In experiments on LiAsSe2 (Cc), the volume is 21.74 Å³/atom (100 K, diffraction). PBE predicts that LiAsSe2 (R-3m) has a mean atomic volume of 21 Å³/atom. MACE-MPA-0 (machine-learned potential) gives ScBi2AlO6 (R3) (remark: doubtful: it relaxed to a cell whose proportions differ from the given one's by over 8%) a B0 of 24 GPa. BLYP gives AlGa2Sb3 (P3m1) (remark: doubtful: the gap is so narrow that the bands may be crossed or inverted) a computed Eg^dir of 0.085 eV. r2SCAN gives Y2MnCoO6 (P-6m2) (+2% (11-20) biaxial strain, out-of-plane dimension fixed) (remark: not the ground state) a DOS within ~0.2 eV of EF of 0.301 states/eV per atom, a spin polarization P close to the Fermi level of -76.46 % and a maximum spin magnetic moment on a single atom of 3.204 Bohr magnetons. PET-OMat-S (machine-learned potential) predicts that La2TiRuO6 (P4/mmm) has a lowest Γ-point phonon frequency excluding acoustic modes (imaginary reported as negative) of -207.5 cm⁻¹. MACE-MPA-0 (machine-learned potential) gives pyrochlore Ru2Hg2O7 an E_f of -0.9 eV atom⁻¹. PET-MAD-S 1.6+D3(BJ) (machine-learned potential) gives In4TeSeS2 (P3m1) a lowest Γ-point phonon frequency excluding acoustic modes (imaginary reported as negative) of 19.45 cm⁻¹. PBE gives HgZn7S6Se2 (Cm) an electron band mass of 0.13 mₑ. In experiments on GeSe (orthorhombic Pnma), a = 10.828, b = 3.834, c = 4.382 Å (300 K, Pnma setting, powder XRD, on the paper's own axes). r2SCAN+rVV10 gives alpha-GeSe (Pnma) (-1.5% uniaxial strain along [001]) (remark: doubtful: two programs disagree under rev-vdW-DF2) a cell parameter a of 11.03 Å. In experiments on unstrained AgAlS2 (chalcopyrite, I-42d), the density is 3.94 g/cm³. In experiments on unstrained AgAlS2 (P3m1), a = 3.5, c = 6.84 Å (diffraction). PBEsol predicts that AgAlS2 (P3m1) (under uniaxial strain of +2% in the [1-100] direction) has a cell parameter a of 3.543 Å, a lattice parameter c of 6.724 Å, a D_calc of 4.578 g/cc, an avg. NN distance rNN of 2.396 Å, a shortest Ag–neighbor distance in the first coordination shell of 2.390 Å and a first-shell Ag bond distance (max.) of 2.667 Å. PET-OMAD-S (machine-learned potential) predicts that CaCdIn10 (P6/mmm) (remark: without LO-TO splitting) has a highest-frequency Γ mode without LO–TO splitting of 188 cm⁻¹. EAM (force field) gives B2 WMo ((001) in-plane biaxial strain of +0.75%) (remark: without LO-TO splitting) a highest-frequency Γ mode without LO–TO splitting of 193 cm⁻¹.